First-principles data

Ga2SeS in P-6m2 by SevenNet-0+D3(BJ) (machine-learned potential) => cell volume per atom 23 Å³/atom
ordered Ge1.5Si1.5N4 in R3, +2.25% (0001) biaxial strain by GGA-PBE => strain energy per atom 16.15 meV/atom, mean in-plane normal stress in the tension-positive convention 10.54 GPa
CuGaSTe in R3m, under uniaxial strain of +2% in the [0001] direction by PBEsol+D3(BJ) (remark: without LO-TO splitting) => maximum zone-center phonon frequency (no LO-TO splitting) 383 1/cm
MoSe2 (molybdenum selenide), nanosheet by PBEsol+SOC => hole effective mass (harmonic mean over directions) 0.582 m₀
Rb4SnO4 (rubidium tin oxide) in P-1 by GGA-PBE (remark: doubtful) => hole effective mass (harmonic mean over directions) 3.306 m₀
VSnS2Se2 in P3m1, +1.6% (0001) biaxial strain by LDA => density of states within about 0.2 eV of the Fermi energy 0.473 states/eV per atom, spin polarization P close to the Fermi level 76.23 %, largest on-site spin moment 1.142 μB, strain energy per atom 4.309 meV/atom, mean in-plane normal stress in the tension-positive convention 1.912 GPa
ZnGeBr6, sheet by LDA => ionisation energy 7.0 eV
PbTe in Fm-3m by PET-OMAD-S (machine-learned potential) => cell volume per atom 33 Å³/atom [observed: volume = 29.18 Å³/atom (diffraction)]